Computed values

## wurtzite CuCl, +3% biaxial strain in the (0001) plane
GW (G0W0@LDA) results
calculated band gap: 1.74 eV
expt.: unstrained CuCl (γ): band gap 3.4 eV (direct)

## orthorhombic Sn2BiTaO6 (Pmm2)
HSE06@PBE results
calculated band gap: 2.66 eV

## rhombohedral CaB2PtO6 (R-3), +1.5% biaxial strain in the (10-10) plane
DFT (PBEsol) results
calculated band gap: 2.09 eV

## L12 ScIn3
DFT (PBEsol) results
calculated band gap: 0.00 eV

## orthorhombic YInN2 (Cmmm)
HSE06@PBE results
calculated band gap: 1.71 eV

## orthorhombic HfTa2TiSi4 (Pmmm), at 20 GPa
DFT (PBE) results
calculated band gap: 0.00 eV

## tetragonal InGaN2 (P-4m2), +3.6% shear strain between [110] and [001]
DFT (PBEsol) results
calculated band gap: 0.26 eV
expt.: In0.5Ga0.5N (alloy, wurtzite, P63mc): band gap 1.75 eV (film, 295 K, optical absorption)

## hexagonal WMoS4 (P-6m2)
GW (G0W0@LDA) results
calculated band gap: 1.16 eV
expt.: WMoS4 (alloy, P63/mmc): band gap 1.4 eV (photoluminescence at ambient conditions)